Calculated properties

At the DD-RSH-CAM with spin-orbit coupling level, α-PbO2-type GeO<sub>2</sub> shows a calculated E<sub>g</sub> of 5.2 eV. Measurements on GeO2 (rutile, P42/mnm) find a band gap of 4.68 eV (10 K, optical absorption). According to HSE06, NaCaMgAlSi4O12 (space group C2) has a calculated E<sub>g</sub> of 7.1 eV. At the r2SCAN+U+rVV10 level, TiBiO<sub>3</sub> (space group P-1) shows a calculated E<sub>g</sub> of 0.0 eV. At the r2SCAN+rVV10 level, NiAs-type MnTe shows a calculated E<sub>g</sub> of 0.8 eV. In experiments on MnTe (P63/mmc), the band gap is 1.3 eV (roughly, an indirect gap, at liquid-helium temperature, on a bulk sample). At the r²SCAN level, Zn<sub>5</sub>Ag<sub>3</sub>La (space group P4/mmm) (non-spin-polarized) shows a calculated E<sub>g</sub> of 0.0 eV. At the HSE06 level, high-temperature cubic BaSO<sub>4</sub> shows a calculated E<sub>g</sub> of 6.2 eV. At the DD-r2SCANH level, PON (space group P-6) shows a calculated E<sub>g</sub> of 7.8 eV. According to r²SCAN, TaSr<sub>3</sub>O<sub>5</sub> (space group Cm) has a calculated E<sub>g</sub> of 0.1 eV. At the GW (G0W0@r2SCAN) level, V<sub>3</sub>SrK<sub>3</sub>O<sub>3</sub>H<sub>9</sub>F<sub>23</sub> (space group P3) (start: r²SCAN) shows a calculated E<sub>g</sub> of 8.2 eV. At the r²SCAN level, WMnMg2N4 (space group #139) shows a calculated E<sub>g</sub> of 0.0 eV. According to r²SCAN, Co11Pt4Ge (space group I4/mmm) has a calculated E<sub>g</sub> of 0.0 eV. According to HSE06, mohite (SnCu<sub>2</sub>S<sub>3</sub>) has a calculated E<sub>g</sub> of 0.6 eV. At the HSE06 level, GaNaH<sub>4</sub> (space group I4<sub>1</sub>/a) shows a calculated E<sub>g</sub> of 4.9 eV. According to HSE06, SbI<sub>2</sub>Cl (space group P-1) has a calculated E<sub>g</sub> of 2.8 eV. According to r²SCAN, V4Fe8Ga3Si (space group Pm-3m) has a calculated E<sub>g</sub> of 0.0 eV. According to G0W0 with spin-orbit coupling, InY<sub>2</sub>Li<sub>3</sub>F<sub>12</sub> (space group I4<sub>1</sub>/a) has a calculated E<sub>g</sub> of 10.4 eV. According to r²SCAN, MgInZrN3 (space group P4mm) has a calculated E<sub>g</sub> of 0.0 eV. According to HSE06, BeAlAsTe (space group Pmn21) has a calculated E<sub>g</sub> of 2.3 eV. At the r2SCAN+U level, IrFe<sub>2</sub>MnO<sub>6</sub> (space group P-1) shows a calculated E<sub>g</sub> of 0.5 eV. According to r2SCAN+rVV10, SnZnSiO<sub>5</sub> (space group P-1) has a calculated E<sub>g</sub> of 0.6 eV. According to HSE06, Nb<sub>2</sub>Sn<sub>4</sub>Hf<sub>2</sub>O<sub>13</sub> (space group P2<sub>1</sub>) has a calculated E<sub>g</sub> of 2.2 eV. At the HSE06 level, K3TiMn2Sb3Te (space group Cm) shows a calculated E<sub>g</sub> of 1.3 eV. According to r²SCAN, Sn<sub>2</sub>ZnMn<sub>2</sub>Mg (space group P4mm) has a calculated E<sub>g</sub> of 0.0 eV. At the r²SCAN level, Zr<sub>2</sub>GeO<sub>6</sub> (space group P-1) shows a calculated E<sub>g</sub> of 4.5 eV.